DFT results

| crystal | space group | functional | volume [Å³/atom] | experiment |
|---|---|---|---|---|
| IrSbTe4 | P-1 | r2SCAN+rVV10 | 29.5 | - |
| Al4Si4C7 | R-3m | r²SCAN | 10.8 | - |
| Ni4Co3V9B18N18Cl32 | P3m1 | r²SCAN | 17.5 | - |
| In4B | C2/m | r²SCAN | 22.8 | - |
| HfMnSn2 | I4/mmm | r²SCAN | 20.8 | - |
| ScNbGa | P4/nmm | r²SCAN | 19.4 | - |
| Cr2Ge | I4/mcm | r²SCAN | 15.3 | - |
| Na4Mn2Sc3RhO10 | P3m1 | r²SCAN | 11.6 | - |
| Cu3Zn2O5 | C2 | r²SCAN | 11.3 | - |
| Nb2MoTe4 | P-3 | r2SCAN+rVV10 | 25.4 | - |
| Pd5Ag2Si3 | P1 | r²SCAN | 14.9 | - |
| MgZr2NbO3N3 | R3 | r²SCAN | 12.1 | - |
| ScAlO3 | Cmcm | r²SCAN | 9.1 | ScAlO3 (Pnma): volume 9.30 Å³/atom (293 K, diffraction) |
| PrZn3MnN4 | P2_1/m | r²SCAN | 12.5 | - |
| LaYMgO4 | P21/c | r²SCAN | 13.5 | - |
| Y2MnNi2Ge5 | Ibam | r²SCAN | 16.8 | - |
| Er2Al3N5 | Pmn2_1 | r²SCAN | 11.9 | - |
| Mn2AsTe | I4/mmm | r²SCAN | 27.0 | - |
| Sc3ZrN | P-3m1 | r²SCAN | 19.1 | - |
| MgMoCo | P6_3/mmc | r²SCAN | 14.4 | - |
| C16 Zr2Ni | I4/mcm | r²SCAN | 18.3 | volume 18.47 Å³/atom (diffraction) |
| AuTaO4 | P4_2/mcm | r²SCAN | 13.7 | - |
| Ca4MgFe8O17 | C2 | r2SCAN+U | 11.8 | - |
| LiFeSe2 | P-42m | r2SCAN+rVV10 | 24.7 | - |